Q: What does HSE12 give for ordered Mg0.5Cd0.5Y3In2 in P4/mmm?
A: The volume is 26.4 Å³/atom.

Q: What does PET-MAD-S 1.6 (machine-learned potential) give for Ni1 Pd1 Pt2 Zr4 in Pm ((001) plane strained biaxially by -0.8%)?
A: The volume is 18.5 Å³/atom.

Task: estimate the r²SCAN result for O11 Sr1 Ta4 in P6322 (ε_[1-100] = -1%, uniaxial).
Answer: volume 13.2 Å³/atom
When unstrained O11 Sr1 Ta4 (P6322) is measured, the volume is 13.05 Å³/atom (295 K, diffraction).

Task: estimate the r²SCAN result for Cu4 Pt1 Rh3 in P2/m.
Answer: volume 13.0 Å³/atom

Q: What does r²SCAN+rVV10 give for In2 Se4 Sn1 in R-3m (R-3m chemical order, 40% hetero-pairs)?
A: The volume is 26.0 Å³/atom.

Task: estimate the r²SCAN result for ordered Sn1.5Si1.5C4 in R3m (under 6 GPa).
Answer: volume 11.8 Å³/atom

Q: What does SOGGA give for cubic MgTi2O4 ((111) plane strained biaxially by -3.6%)?
A: The volume is 10.3 Å³/atom.

Q: What does AM05+U give for B1 Ca1 Li1 N2 in I-4m2?
A: The volume is 16.1 Å³/atom.

Task: estimate the SevenNet-l3i5 (machine-learned potential) result for Cu16 Rh4 Ta3 Ti1 in P-43m (under 8 GPa).
Answer: volume 12.4 Å³/atom

Task: estimate the OFR2 result for Cu1 Si1 in Immm.
Answer: volume 13.7 Å³/atom

Q: What does r²SCAN give for Pd3 Ti1 in Pmmn?
A: The volume is 14.9 Å³/atom.
As measured, Pd3 Ti1 (Pm-3m) has a volume of 13.94 Å³/atom (diffraction).

Q: What does LAK give for Al4As3Sb in R3m (-2% uniaxial strain along [0001])?
A: The volume is 24.9 Å³/atom.

Q: What does r²SCAN+D3(BJ) give for C32H26P2O4 in P-1?
A: The volume is 9.4 Å³/atom.

Q: What does MACE-MPA-0 (machine-learned potential) give for Ta2RuAl3 in P63/mmc?
A: The volume is 15.5 Å³/atom.

Q: What does HSE06 give for LuSc2ZnN in P4/mmm?
A: The volume is 18.0 Å³/atom.

Q: What does r²SCAN give for Bi1 Hg2 In1 Sr1 in C2/m ((010) plane strained biaxially by +2%)?
A: The volume is 29.9 Å³/atom.

Q: What does GGA-PBEsol give for Au5 Zn1 in P-62m (ε_[0001] = -0.5%, uniaxial)?
A: The volume is 16.8 Å³/atom.

Task: estimate the GGA-PBEsol result for Cu1 Ni2 in Immm.
Answer: volume 10.7 Å³/atom

Task: estimate the GGA-PBEsol result for MnP-type ruthenium monophosphide.
Answer: volume 13.2 Å³/atom

Task: estimate the r²SCAN result for Ce1 Ni1 in Cmcm.
Answer: volume 20.0 Å³/atom

Q: What does MACE-MPA-0+D3(BJ) (machine-learned potential) give for C3H6O in P21/c (under 6 GPa)?
A: The volume is 7.4 Å³/atom.
Measurements on C3H6O (P21/c) at ambient pressure find a volume of 8.91 Å³/atom (100 K, diffraction).

Q: What does r²SCAN give for Cu1 Ga1 S1 Te1 in Cc ((001) plane strained biaxially by +1%)?
A: The volume is 22.8 Å³/atom.

Q: What does HSE06+D3 give for SrPbBi4O8 in Cm?
A: The volume is 18.5 Å³/atom.

Task: estimate the optPBE-vdW result for ordered GeSe0.75Te0.25 in Pm (ε_[010] = -1.6%, uniaxial).
Answer: volume 26.6 Å³/atom

Q: What does r²SCAN give for chalcopyrite AIS?
A: The volume is 24.6 Å³/atom.
Experimentally, it has a volume of 24.16 Å³/atom (diffraction).

Task: estimate the BEEF-vdW result for Cs1 H1 Te1 in P21/m.
Answer: volume 43.4 Å³/atom

Task: estimate the sX-LDA result for F1 Ga1 N1 in C2/m.
Answer: volume 18.0 Å³/atom

Task: estimate the Stillinger-Weber (force field) result for CdHg4SeTe4 in Imm2.
Answer: volume 32.5 Å³/atom

Task: estimate the SOGGA result for C1 Sc6 in P-31m.
Answer: volume 21.4 Å³/atom

Task: estimate the r²SCAN result for Cr1 Ni5 Ti6 in Cmmm.
Answer: volume 13.4 Å³/atom

Q: What does HSE06+D3 give for gallium monosulfide in R-3m (under 1 GPa)?
A: The volume is 21.2 Å³/atom.
In the lab, GaS (P63/mmc) at ambient pressure shows a volume of 21.57 Å³/atom (diffraction).

Q: What does GGA-PBEsol give for bismuth trisulfide in R-3m?
A: The volume is 23.3 Å³/atom.
Measurements on Bi2S3 (Pnma) find a volume of 25.35 Å³/atom (diffraction).